CCrMoSi2Y2 [Cm] by r2SCAN (remark: metallic, and in good metals electrons carry most of the heat) -> Pugh's ductility index (B/G) 1.56, longitudinal wave speed c_L 6.46 km/s, v_t 3.80 km/s, average sound speed v_avg 4.21 km/s, θ_D 489 K, minimum lattice thermal conductivity κ_min 1.2 W m-1 K-1
InNbO6Ti [P-31c] by r2SCAN -> Pugh's ductility index (B/G) 2.14, longitudinal wave speed c_L 7.30 km/s, v_t 3.92 km/s, average sound speed v_avg 4.37 km/s, θ_D 575 K, minimum lattice thermal conductivity κ_min 1.6 W m-1 K-1
Ir3Mn [Pmmn] by r2SCAN (remark: metallic, and in good metals electrons carry most of the heat) -> Pugh's ductility index (B/G) 2.13, longitudinal wave speed c_L 4.91 km/s, v_t 2.64 km/s, average sound speed v_avg 2.95 km/s, θ_D 365 K, minimum lattice thermal conductivity κ_min 0.98 W m-1 K-1
C6H6CuN8O4 [P21/c] by r2SCAN+rVV10 -> Pugh's ductility index (B/G) 2.10, longitudinal wave speed c_L 4.04 km/s, v_t 2.18 km/s, average sound speed v_avg 2.44 km/s, θ_D 338 K, minimum lattice thermal conductivity κ_min 1.0 W m-1 K-1
Co6Ga6Zr [Immm] by r2SCAN (remark: metallic, and in good metals electrons carry most of the heat) -> Pugh's ductility index (B/G) 1.77, longitudinal wave speed c_L 5.69 km/s, v_t 3.23 km/s, average sound speed v_avg 3.59 km/s, θ_D 451 K, minimum lattice thermal conductivity κ_min 1.2 W m-1 K-1
NdAuGe [P63mc] by r2SCAN (remark: metallic, and in good metals electrons carry most of the heat) -> Pugh's ductility index (B/G) 2.06, longitudinal wave speed c_L 3.87 km/s, v_t 2.10 km/s, average sound speed v_avg 2.35 km/s, θ_D 247 K, minimum lattice thermal conductivity κ_min 0.56 W m-1 K-1
Mn5TaV4 [P4/mmm] by r2SCAN (remark: metallic, and in good metals electrons carry most of the heat) -> Pugh's ductility index (B/G) 1.41, longitudinal wave speed c_L 5.07 km/s, v_t 3.07 km/s, average sound speed v_avg 3.39 km/s, θ_D 422 K, minimum lattice thermal conductivity κ_min 1.1 W m-1 K-1
CaPt3O4 [Pm-3n] by r2SCAN (remark: metallic, and in good metals electrons carry most of the heat) -> Pugh's ductility index (B/G) 3.51, longitudinal wave speed c_L 4.95 km/s, v_t 2.25 km/s, average sound speed v_avg 2.53 km/s, θ_D 328 K, minimum lattice thermal conductivity κ_min 0.99 W m-1 K-1
S3Sb4Se3 [Pmc21] by r2SCAN+rVV10 -> Pugh's ductility index (B/G) 1.83, longitudinal wave speed c_L 3.15 km/s, v_t 1.77 km/s, average sound speed v_avg 1.97 km/s, θ_D 198 K, minimum lattice thermal conductivity κ_min 0.43 W m-1 K-1
Co5Pt2 [C2/m] by r2SCAN (remark: metallic, and in good metals electrons carry most of the heat) -> Pugh's ductility index (B/G) 2.64, longitudinal wave speed c_L 4.98 km/s, v_t 2.50 km/s, average sound speed v_avg 2.80 km/s, θ_D 362 K, minimum lattice thermal conductivity κ_min 1.0 W m-1 K-1
La4Se5Y [I4/mmm] by r2SCAN+rVV10 (remark: metallic, and in good metals electrons carry most of the heat) -> Pugh's ductility index (B/G) 2.26, longitudinal wave speed c_L 4.41 km/s, v_t 2.33 km/s, average sound speed v_avg 2.60 km/s, θ_D 257 K, minimum lattice thermal conductivity κ_min 0.56 W m-1 K-1
CaMn3O6 [P21/c] by r2SCAN+U -> Pugh's ductility index (B/G) 1.86, longitudinal wave speed c_L 7.10 km/s, v_t 3.97 km/s, average sound speed v_avg 4.42 km/s, θ_D 594 K, minimum lattice thermal conductivity κ_min 1.7 W m-1 K-1
ZrFe6Ge4 [R-3m] by r2SCAN (remark: metallic, and in good metals electrons carry most of the heat) -> Pugh's ductility index (B/G) 2.43, longitudinal wave speed c_L 5.38 km/s, v_t 2.78 km/s, average sound speed v_avg 3.11 km/s, θ_D 387 K, minimum lattice thermal conductivity κ_min 1.1 W m-1 K-1
Cr2CuRh3 [P4/mmm] by r2SCAN (remark: metallic, and in good metals electrons carry most of the heat) -> Pugh's ductility index (B/G) 2.12, longitudinal wave speed c_L 5.67 km/s, v_t 3.05 km/s, average sound speed v_avg 3.41 km/s, θ_D 428 K, minimum lattice thermal conductivity κ_min 1.2 W m-1 K-1
CdInPSe [R3m] by r2SCAN+rVV10 -> Pugh's ductility index (B/G) 2.63, longitudinal wave speed c_L 4.23 km/s, v_t 2.12 km/s, average sound speed v_avg 2.38 km/s, θ_D 237 K, minimum lattice thermal conductivity κ_min 0.53 W m-1 K-1
OSn3Ti5 [P63/mcm] by r2SCAN (remark: metallic, and in good metals electrons carry most of the heat) -> Pugh's ductility index (B/G) 1.86, longitudinal wave speed c_L 5.72 km/s, v_t 3.20 km/s, average sound speed v_avg 3.56 km/s, θ_D 416 K, minimum lattice thermal conductivity κ_min 1.0 W m-1 K-1
Zn3Sb2(NH3)12S8·2NH3 [P-1] by r2SCAN+rVV10 -> Pugh's ductility index (B/G) 2.55, longitudinal wave speed c_L 3.30 km/s, v_t 1.68 km/s, average sound speed v_avg 1.88 km/s, θ_D 253 K, minimum lattice thermal conductivity κ_min 0.75 W m-1 K-1
NbRh4Zn3 [P4/mmm] by r2SCAN (remark: metallic, and in good metals electrons carry most of the heat) -> Pugh's ductility index (B/G) 2.56, longitudinal wave speed c_L 5.52 km/s, v_t 2.80 km/s, average sound speed v_avg 3.14 km/s, θ_D 389 K, minimum lattice thermal conductivity κ_min 1.1 W m-1 K-1
BiO3Pt [P21/m] by r2SCAN -> Pugh's ductility index (B/G) 2.53, longitudinal wave speed c_L 4.49 km/s, v_t 2.28 km/s, average sound speed v_avg 2.56 km/s, θ_D 323 K, minimum lattice thermal conductivity κ_min 0.90 W m-1 K-1
C2CaCuO6 [P-1] by r2SCAN -> Pugh's ductility index (B/G) 2.26, longitudinal wave speed c_L 6.19 km/s, v_t 3.26 km/s, average sound speed v_avg 3.65 km/s, θ_D 491 K, minimum lattice thermal conductivity κ_min 1.4 W m-1 K-1
AgAu5Ge [P4/mmm] by r2SCAN (remark: metallic, and in good metals electrons carry most of the heat) -> Pugh's ductility index (B/G) 6.53, longitudinal wave speed c_L 3.12 km/s, v_t 1.11 km/s, average sound speed v_avg 1.26 km/s, θ_D 143 K, minimum lattice thermal conductivity κ_min 0.43 W m-1 K-1
BiC2Hf4Te [P-6m2] by r2SCAN (remark: metallic, and in good metals electrons carry most of the heat) -> Pugh's ductility index (B/G) 1.89, longitudinal wave speed c_L 4.43 km/s, v_t 2.47 km/s, average sound speed v_avg 2.75 km/s, θ_D 313 K, minimum lattice thermal conductivity κ_min 0.76 W m-1 K-1
Ge2N6Sr5 [C2/c] by r2SCAN -> Pugh's ductility index (B/G) 2.28, longitudinal wave speed c_L 5.16 km/s, v_t 2.72 km/s, average sound speed v_avg 3.04 km/s, θ_D 349 K, minimum lattice thermal conductivity κ_min 0.88 W m-1 K-1
MnMoVW [F-43m] by r2SCAN (remark: metallic, and in good metals electrons carry most of the heat) -> Pugh's ductility index (B/G) 1.55, longitudinal wave speed c_L 5.37 km/s, v_t 3.16 km/s, average sound speed v_avg 3.50 km/s, θ_D 429 K, minimum lattice thermal conductivity κ_min 1.1 W m-1 K-1
Ag3F7Mn [Cm] by r2SCAN+U -> Pugh's ductility index (B/G) 4.28, longitudinal wave speed c_L 3.66 km/s, v_t 1.55 km/s, average sound speed v_avg 1.75 km/s, θ_D 217 K, minimum lattice thermal conductivity κ_min 0.65 W m-1 K-1
NiTe4Zr2 [Cm] by r2SCAN+rVV10 (remark: metallic, and in good metals electrons carry most of the heat) -> Pugh's ductility index (B/G) 1.63, longitudinal wave speed c_L 3.87 km/s, v_t 2.25 km/s, average sound speed v_avg 2.50 km/s, θ_D 251 K, minimum lattice thermal conductivity κ_min 0.53 W m-1 K-1
Nb3Mn8Zn [Cm] by r2SCAN (remark: metallic, and in good metals electrons carry most of the heat) -> Pugh's ductility index (B/G) 1.08, longitudinal wave speed c_L 5.11 km/s, v_t 3.29 km/s, average sound speed v_avg 3.61 km/s, θ_D 442 K, minimum lattice thermal conductivity κ_min 1.1 W m-1 K-1
GePdTe4 [P2/m] by r2SCAN+rVV10 (remark: metallic, and in good metals electrons carry most of the heat) -> Pugh's ductility index (B/G) 2.36, longitudinal wave speed c_L 3.70 km/s, v_t 1.92 km/s, average sound speed v_avg 2.15 km/s, θ_D 218 K, minimum lattice thermal conductivity κ_min 0.48 W m-1 K-1
Al8ScZr3 [R3m] by r2SCAN (remark: metallic, and in good metals electrons carry most of the heat) -> Pugh's ductility index (B/G) 1.17, longitudinal wave speed c_L 7.66 km/s, v_t 4.84 km/s, average sound speed v_avg 5.32 km/s, θ_D 609 K, minimum lattice thermal conductivity κ_min 1.4 W m-1 K-1
beta-titanium(III) bromide by r2SCAN+U+rVV10 -> Pugh's ductility index (B/G) 1.61, longitudinal wave speed c_L 2.55 km/s, v_t 1.48 km/s, average sound speed v_avg 1.65 km/s, θ_D 160 K, minimum lattice thermal conductivity κ_min 0.33 W m-1 K-1
stannic selenide [I-42d] by r2SCAN+rVV10 -> Pugh's ductility index (B/G) 1.73, longitudinal wave speed c_L 2.61 km/s, v_t 1.49 km/s, average sound speed v_avg 1.66 km/s, θ_D 158 K, minimum lattice thermal conductivity κ_min 0.32 W m-1 K-1; vs lab value: SnSe2 (1T, CdI2-type, P-3m1): Debye temperature = 180 K (powder, calorimetric, low-temperature heat capacity)
Al7Pd2Sc3 [R-3m] by r2SCAN (remark: metallic, and in good metals electrons carry most of the heat) -> Pugh's ductility index (B/G) 1.54, longitudinal wave speed c_L 6.86 km/s, v_t 4.04 km/s, average sound speed v_avg 4.48 km/s, θ_D 516 K, minimum lattice thermal conductivity κ_min 1.2 W m-1 K-1